Calculated properties

formula & symmetry & method & remark & V/N [Å³ per atom] & observed \\
\hline
Sn3Se4S2 & Cm, no. 8 & rev-vdW-DF2 & - & 25.1 & - \\
Sc2Pt2Pd2ZnCd & P-4m2, no. 115 & MACE-MPA-0 (machine-learned potential) & - & 16.8 & - \\
AgCu2AsS4 & Fmm2, no. 42 & r2SCAN & - & 19.4 & - \\
NiInSn & F-43m, no. 216 & TM & - & 19.1 & - \\
Ir2BiO6 & P-31m, no. 162 & r2SCAN & not the ground state & 12.8 & - \\
In3Ga2PSb4 & Imm2, no. 44 & PET-MAD-S 1.6 (machine-learned potential) & - & 30.5 & - \\
ScPtNiSn & F-43m, no. 216 & PET-OMat-S (machine-learned potential) & - & 16.8 & - \\
Ca3Pt4Si2 & C2/m, no. 12 & r2SCAN & - & 19.9 & - \\
EuCdSn & P63mc & PBEsol & - & 26.2 & - \\
Ca4BiTe2Br & Cccm, no. 66 & PET-MAD-S 1.6+D3(BJ) (machine-learned potential) & - & 31.5 & - \\
MoNi2Si3 & Pmc2_1, no. 26 & r2SCAN & - & 12.8 & - \\
SiSn & I2_13, no. 199 & PBEsol & - & 22.8 & - \\
CaPdGe2 & Cmcm & PET-MAD-S 1.6 (machine-learned potential) & - & 18.8 & - \\
SrGeS3 & Pm-3m, no. 221 & mBEEF & - & 22.1 & - \\
Ba3In2Ge2 & Immm & r2SCAN & - & 34.6 & - \\
Ti4Co3IrRh4 & P2/c, no. 13 & MACE-MPA-0 (machine-learned potential) & - & 13.7 & - \\
Hf2Pt2GaBi & I-42d, no. 122 & PET-MAD-S 1.6 (machine-learned potential) & - & 21.0 & - \\
Ga4Al4TeSe3S4 & P3m1 & PET-OMat-S+D3(BJ) (machine-learned potential) & - & 23.5 & - \\
Mn7P4 & P-6m2, no. 187 & PET-OMat-S (machine-learned potential) & - & 11.9 & - \\
Ta4GaGeC2 & P-6m2, no. 187 & r2SCAN & - & 14.2 & - \\
NbRhNi & Amm2, no. 38 & PET-OMat-S (machine-learned potential) & - & 14.4 & - \\
CaMg6Gd & P-6m2, no. 187 & PET-OMat-S (machine-learned potential) & - & 26.2 & - \\
Lu2MoWN6 & R3 & TM & doubtful: the cell isn't fully relaxed & 12.1 & - \\
TiAl3-type VPt3 & - & PBEsol & - & 14.4 & volume = 14.36 Å³/atom (diffraction) \\